DFT results

Calculations on the (0 1 0) monoclinic SnCu₂O₃ surface (space group C2/m, #12) with r2SCAN meta-GGA (remark: perhaps lowered by a distortion) yield a specific surface energy of 0.6 J m-2.
With r2SCAN meta-GGA, we obtain for cubic Zn₄B₆O₁₂Te (space group I-43m, #217) a volume of 10 Å³ per atom.
With r2SCAN meta-GGA, we obtain for the (3 3 1) cubic Hf₂Sm₂O₇ surface (space group Fd-3m, #227) a specific surface energy of 1.4 J m-2.
Calculations on tetragonal PtK₂Br₄ (space group P4/mmm, #123) with HSE06 hybrid DFT yield a calculated smallest direct gap of 2.79 eV.
With HSE (25% exact exchange in Si, 33% in Ge) defect energies with mass action, we obtain for 10^20.41 cm⁻³ Ga-doped germanium grown at a temperature of 550 °C a log10 of the hole concentration in cm⁻³ of 20.41.
Calculations on inverse perovskite PbCa₃O with DFT (PBEsol) yield a volume of 22 Å³ per atom. Experimentally, it has a volume of 22.77 Å³/atom (diffraction).
With r²SCAN+rVV10, we obtain for orthorhombic Ni₄Th₂La₂Cs (space group Immm, #71) a volume of 27 Å³ per atom.
With r²SCAN+rVV10, we obtain for the (0 0 1) orthorhombic MoW₂Se₆ surface (space group Cmcm, #63) an ionization potential (IP) of 5.3 eV.
Calculations on orthorhombic Pd₂LaGe (space group Pnma, #62) with r²SCAN+rVV10 yield a volume of 20 Å³ per atom.
With the Hubbard-I limit (on PBEsol, with multiplets scaled as the lanthanides' are), we obtain for AuBe5-type Ni₅U a f-ion valence in the Hubbard-I approximation of 4 and a Hubbard-I excitation energy for fⁿ → fⁿ⁺¹ + valence-band hole of 1.3 eV.
With Quantum ESPRESSO (PBE), we obtain for a 3C-C layer (10 µm, 2e16 cm⁻³ doping) (remark: an upper limit) a common logarithm of the tunnelling current at the onset of breakdown of -20 A/cm².
With r2SCAN meta-GGA, we obtain for triclinic AlHF₂ (space group P-1, #2) a volume of 10 Å³ per atom.
With r²SCAN+rVV10, we obtain for tetragonal ZnBa₄O₂N₂ (space group I4/mmm, #139) a ΔE_f of -1.6 eV/atom.
Calculations on Hf5Sn3H8 (space group P-3m1) with r2SCAN meta-GGA yield a volume of 13 Å³ per atom.
Calculations on cubic Lu₂Ge₂O₇ with DFT-LDA yield a ΔE_f of -3.0 eV/atom.
Calculations on the (1 0 0) monoclinic Al₂GaInPd₄ surface (space group P2₁, #4) with RPBE yield a ΔE_H (RPBE) of 0.34 eV, a RPBE adsorption energy of CO of -0.54 eV and a DFT-RPBE adsorption energy of atomic hydrogen minus that of CO of 0.88 eV.